Simulation summary

- CsSnBrCl₂ (space group P4/mmm): PET-MAD-S 1.6 (machine-learned potential) mean atomic volume 36.2 A^3/atom
- RuCoNiSi6 (space group P3m1), +1% uniaxial strain along [1-100]: DFT (PBEsol) mean atomic volume 13.4 A^3/atom
- ZrS2 (space group P21/c): DFT-LDA mean atomic volume 19.2 A^3/atom
- ordered Sn₀.₅Ge₀.₅O₂ (space group Cmmm), +0.8% [100] uniaxial strain: DFT (PBE) mean atomic volume 11.2 A^3/atom
- GeSi₁₁ (space group P4̄m2), ε_biax = +1.2% in the (001) plane: revPBE mean atomic volume 21.4 A^3/atom
- corundum-type gallium(III) oxide, ε_biax = -1.5% in the (112̄0) plane: DFT (PBE) mean atomic volume 9.9 A^3/atom [experiment: unstrained Ga2O3 (C2/m): volume = 10.44 Å³/atom (273 K, diffraction)]
- ordered AlP₀.₂₅As₀.₇₅ (space group P4̄m2): PBE+D3(BJ) mean atomic volume 22.2 A^3/atom
- Mn6IrFeN2 (space group Fm-3m): SevenNet-l3i5 (machine-learned potential) mean atomic volume 11.4 A^3/atom
- MnFePd₃Ni₃ (space group Pmmm), +1.6% [010] uniaxial strain: r2SCAN meta-GGA mean atomic volume 13.0 A^3/atom
- Zn4SSe2Te (space group P3m1): DFT (PBEsol) mean atomic volume 22.9 A^3/atom
- SiO2 (space group R32): DFT-LDA mean atomic volume 15.5 A^3/atom [experiment: SiO2 (P3221): volume = 12.56 Å³/atom (diffraction)]
- MgZnO2 (space group R3m): DFT (PBE) mean atomic volume 12.4 A^3/atom
- AgBiPI (space group R3m): MACE-MPA-0+D3(BJ) (machine-learned potential) mean atomic volume 26.1 A^3/atom
- BiTaTe4 (space group P-6m2): rev-vdW-DF2 mean atomic volume 31.4 A^3/atom
- Sr₂PbSnO₆ (space group I4/m): AM05 mean atomic volume 14.1 A^3/atom
- CaHfNi₄Si₄ (space group C2/m), -1% [100] uniaxial strain: PET-OMat-S (machine-learned potential) mean atomic volume 14.3 A^3/atom